vdW-DF2 predicts that Tm2S3 in Ia-3 has a cell length a of 12.778 Å. As measured, it has a = 12.489 Å (diffraction). BLYP predicts that Sr₂(VO)₃(SeO₃)₅ in #62 has a cell length a of 17.651 Å, a lattice parameter b of 10.916 Å and a cell length c of 9.310 Å. Experimentally, it has a = 16.921, b = 10.644, c = 9.059 Å (293 K, diffraction, on the paper's own axes). PBEsol gives BaY2CuO5 in Pnma a spin magnetic moment of Cu of 0.54 Bohr magnetons. In the lab, it shows an ordered moment of 0.55 μB (orthorhombic Pnma, for Cu, neutron diffraction). r2SCAN predicts that Pd₂Al in #62 has a cell length a of 5.422 Å, a lattice parameter b of 4.068 Å and a cell length c of 7.800 Å. LAK predicts that Rh (elemental rhodium) has a c33 of 355 GPa, a c44 of 158 GPa and a c66 of 158 GPa. Experiment gives it a C44 of 184 GPa (fcc, 300 K). r²SCAN+D4 predicts that Zn₂Mo₃O₈ in #186 has a cell length a of 5.751 Å and a cell length c of 9.887 Å. When it is measured, a = 5.759, c = 9.903 Å (diffraction). HSE06+D3 gives hcp elemental gadolinium in #194 a c33 of 85.3 GPa, a c44 of 28.3 GPa and a c66 of 30.4 GPa. In the lab, it shows a C33 of 71.91 GPa (hexagonal, single crystal, 298 K) and a C44 of 20.7 GPa (α, hcp, single crystal, 298 K, adiabatic). HSE06+D3 predicts that AuCu3-type LuPt₃ has a magnetization M of 0.1 μB per atom. revTPSS predicts that CaCu5-type lanthanum pentanickel in #191 has a magnetization M of 0.3 μB per atom. RPA predicts that L12 YPd₃ (r2SCAN-optimized structure) has a cohesive energy per atom of 4.66 eV atom⁻¹. r2SCAN gives Cs₂HgSe₂ in #55 an atomic volume of 42 Å³/atom. When it is measured, the volume is 39.83 Å³/atom (100 K, diffraction). G₀W₀@r²SCAN, plus r²SCAN's shift by spin-orbit coupling gives α-molybdic anhydride in #62 (structure relaxed with r2SCAN+rVV10) a computed smallest valence-to-conduction band separation at the same k-point of 4.61 eV. Measurements on MoO3 (orthorhombic alpha-MoO3, Pnma) find a smallest direct gap of 3.2 eV (nanostructure, diffuse reflectance spectroscopy). LDA predicts that rutile germanium(IV) oxide has an atomic volume of 9 Å³/atom. Experiment gives GeO2 (P42/mnm) a volume of 9.20 Å³/atom (diffraction). B3LYP predicts that scheelite-type lead tungsten oxide has an atomic volume of 16 Å³/atom. When PbWO4 (I41/a) is measured, the volume is 14.91 Å³/atom (diffraction). r²SCAN0 gives IrAs₃ (iridium triarsenide) in #204 a computed electronic band gap of 1.4 eV. r²SCAN0 predicts that Pb2NbO2(SeO3)2Cl in P21 (on the r2SCAN structure) has a computed electronic band gap of 4.6 eV. As measured, Pb2NbO2(SeO3)2Cl (monoclinic) has a band gap of 3.67 eV. PBE0 predicts that BiCdO2Cl in P21/m (on the r2SCAN+rVV10 structure) has a computed smallest valence-to-conduction band separation at the same k-point of 4.99 eV. RPBE predicts that rock-salt rubidium bromide in #225 has an ε_inf of 2.30. When it is measured, the electronic permittivity is 2.33 (NaCl structure, square of refractive index). PBE+D3 gives C15 TmPt₂ an enthalpy of formation of -1.1 eV atom⁻¹. DD-RSH-CAM with spin-orbit coupling gives CuSCN in Pbca (on the r2SCAN structure) a computed smallest valence-to-conduction band separation at the same k-point of 4.90 eV. In experiments on CuSCN (rhombohedral beta-CuSCN, R3m), the smallest direct gap is 3.84 eV (film, UV-vis absorption). HISS gives AgNbO₃ (silver metaniobate) in #57 (r2SCAN-optimized structure) a computed smallest valence-to-conduction band separation at the same k-point of 3.89 eV. Measurements on AgNbO3 (Pbcm) find a band gap of 2.8 eV (polycrystal, UV-vis absorption). r²SCAN+rVV10 predicts that BaFe₁₂O₁₉ (BaM) in #194 has a spin magnetic moment of Fe of 3.81 Bohr magnetons and a spin magnetic moment of O of 0.42 Bohr magnetons. In experiments on BaFe12O19 (P63/mmc), the ordered moment is 4.27 μB (single crystal, for Fe, 4 K, single-crystal neutron diffraction). PBE0 predicts that hexagonal close-packed elemental thallium has a bulk modulus B of 33 GPa. Measurements on it find a bulk modulus of 35.9 GPa (hcp). B3LYP gives braunite (Mn₇SiO₁₂) a c33 of 315 GPa, a c44 of 77.8 GPa and a c66 of 53.2 GPa.